KPb4S5 (space group C2/m) | r2SCAN+rVV10 | shear modulus of elasticity 21 GPa | Young modulus 55 GPa
trigonal ZrSeS (space group P3m1, trigonal) | Pollmann-Büttner model on r2SCAN+rVV10, with the ions' screening | Eb (direct exciton, electronic + ionic screening) 0.0142 eV | direct-exciton radius r_exc including lattice polarization 19.8 angstrom
monoclinic CsAgSe₂O₈ (space group C2/m, monoclinic) | r²SCAN | total magnetic moment per atom 0.0 Bohr magnetons per atom
LaSiTe3 (space group P21/c), temperature: 100 | r²SCAN | κL along c at 100 K (r2SCAN-BTE) 2.29 W/mK
cubic Zn₃CdSe₄ (space group P4̄3m, cubic) | HSEsol | optical dielectric constant 6.20 | minimum optical phonon frequency at q = 0 57 cm⁻¹ | ω_max(Γ) with LO–TO splitting 246 cm⁻¹
trigonal Ga₂Mg₂SeS₄ (space group P3̄m1, trigonal) | rev-vdW-DF2 | density 3.48 g/cm³ | energy relative to the most stable decomposition products 42 meV/atom
EuSnI4 (space group P2/c) | HSE | calculated Eg 2.7 eV
ErSi (space group Cmcm) | r2SCAN, with independent particles | thin-film extinction coefficient (k) at λ = 365 nm 2.48 | film n at 365 nm 2.91
trigonal MgY₂S₃ (space group P3̄m1, trigonal) | r²SCAN | total magnetic moment per atom 0.0 Bohr magnetons per atom
monoclinic GaY₂N₃ (space group C2/c, monoclinic) | r²SCAN | volume per atom 14 Å3/atom
orthorhombic GaTeCl (space group Pnnm, orthorhombic) | rev-vdW-DF2 | volume per atom 29 Å3/atom [experiment: volume = 28.80 Å³/atom (diffraction)]
cubic IrZr(111) slab (space group Pm3̄m, cubic) | r²SCAN | E_vac − EF 3.2 eV
tetragonal Rh₃Zr₂Ca (space group P4/mmm, tetragonal) | r²SCAN | formation energy per atom -0.8 eV/atom
antiperovskite Mn3InN (space group Pm-3m) | r²SCAN | largest atomic magnetic moment 3.29 Bohr magnetons | magnetisation μ0M 0.59 T | Fermi-level spin polarization magnitude 12 % | lowest energy among non-FM spin configurations, referenced to FM -99 meV per magnetic atom [experiment: saturation moment per atom = 0.618 μB (perovskite, ferromagnetic, per Mn atom)]
tetragonal ReLa₂O₅ (space group I4/m, tetragonal) | r2SCAN+rVV10 | formation energy per atom -3.1 eV/atom
normal spinel magnesium aluminate | HSE | total magnetic moment per atom 0.0 Bohr magnetons per atom
orthorhombic TaHf₃N₂ (space group Cmcm, orthorhombic) | r²SCAN | width of the spectral range with hyperbolic behavior 0.00 eV | C*ab 6 | CIELAB L* 70.7 | a* (redness/greenness) 4 | CIE b* -5 | smallest principal plasma frequency ħω_p 3.28 eV
monoclinic PdSiS₃(401) slab (space group C2/m, monoclinic) | r²SCAN | surface energy γ 0.0 J/m²
monoclinic Ca₇Ge₃N₂ (space group C2/m, monoclinic), temperature: 300 | Boltzmann equation in r2SCAN (remark: without scattering by electrons; metallic, and in good metals electrons carry most of the heat; the lattice part leaves out scattering by electrons, so may be too high) | average lattice thermal conductivity at room temperature (r2SCAN) 1.61 W/mK | smallest eigenvalue of the κL tensor at room temperature (r2SCAN-BTE) 1.26 W/mK | lattice thermal conductivity anisotropy ratio κ_max/κ_min at room temperature (BTE, r2SCAN) 1.47
monoclinic Pd₅Ge (space group C2/m, monoclinic) | linear response in r2SCAN | λ 0.211
Ag2TeI4 (space group C2/m), (11-1) surface | r2SCAN+rVV10 (remark: perhaps lowered by a distortion) | surface energy γ 0.1 J/m²
β-SrSi2 (space group I41/amd) | r²SCAN | formation energy per atom -0.4 eV/atom [experiment: formation enthalpy = -120.9 kJ/mol (298 K, Knudsen effusion mass spectrometry and weight loss)]
tetragonal Sn₂ZnMgAs₄(211) slab (space group I4̄, tetragonal) | r2SCAN+rVV10 | surface energy γ 0.8 J/m²
monoclinic Pb₂Pd₂K(310) slab (space group C2/m, monoclinic) | r²SCAN | E_vac − EF 3.6 eV